| Compound | Symmetry | Case | Functional | Remark | Result | experimental value |
|---|---|---|---|---|---|---|
| HgMgS2 | P3m1 | - | PBEsol | - | computed Eg^dir 0.738 eV | - |
| BeAg2GeTe3Se | P1 | +3% biaxial strain in the (001) plane, other dimensions held | DD-RSH-CAM | - | computed bandgap energy 1.28 eV | - |
| CuC4N2H4Cl2 | C2/m, no. 12 | at 3 GPa | r2SCAN+D4 | - | atomic volume 10.3 Å3/atom | CuC4N2H4Cl2 (C2/m) at ambient pressure: volume = 11.75 Å³/atom (295 K, diffraction) |
| Ti2N2O | Cmc21 | - | LDA | - | Debye temperature derived from elastic moduli 405.8 K | - |
| Ca3Ba2Ge | R-3m, no. 166 | - | PBEsol | - | ρ 3.417 g/cm^3; avg. NN distance rNN 3.505 Å; unit cell dimension a 7.053 Å; c lattice constant 15.82 Å; average nearest-neighbor distance at the 6-coordinate Ca site 3.462 Å | - |
| B3N2P | I-4m2, no. 119 | at 9 GPa | SCAN | - | atomic volume 7.4 Å3/atom | - |
| GaRh2BaAs | I4mm, no. 107 | -1% biaxial strain in the (100) plane | PBEsol | - | atomic volume 20.2 Å3/atom | - |
| lead(II) titanate | P21/m, no. 11 | -3% biaxial strain in the (100) plane | HSE06 | - | computed Eg^dir 4.129 eV; ΔE vs. the undeformed cell 7.583 meV/atom; avg. in-plane stress (+ = tension) -2.448 GPa | - |
| CdAgSeF | P4/nmm, no. 129 | - | r2SCAN | - | E_form -1.05 eV per atom | - |
| Al2BAs3 | I-4m2, no. 119 | - | LDA | - | lowest zone-center optical phonon frequency (negative if imaginary) 82.28 cm⁻¹ | - |
| AuNiTi2 | P4mm, no. 99 | - | RPA@r2SCAN | - | E_form -0.36 eV per atom | - |
| ScInN2 | P-4m2 | +1.5% uniaxial strain along [001], other dimensions held | PBEsol | - | computed bandgap energy 1.17 eV | - |
| W5Ti3 | Im-3m, no. 229 | - | PET-OMAD-S (machine-learned potential) | - | E_form 0.01 eV per atom | - |
| Cs2HgClBr3 | Immm | - | r2SCAN | - | static relative permittivity 10.1 | - |
| ZnNb2Sc | P4/mmm, no. 123 | - | HSE06 | without LO-TO splitting | top zone-centre optical mode 256 cm⁻¹ | - |
| ordered Sn0.5Ge0.5O2 | I-4m2, no. 119 | +1% biaxial strain in the (001) plane | r2SCAN | - | lowest zone-center optical phonon frequency (negative if imaginary) 139.0 cm⁻¹; lattice thermal conductivity at room temperature, averaged over x, y and z 12.32 W/(m K); κph(300 K) perpendicular to the c axis 12.98 W/(m K); lattice contribution to the c-axis thermal conductivity at room temperature 11.01 W/(m K); Tr(κL)/3 at room temperature with zero isotopic mass variance 12.48 W/(m K) | - |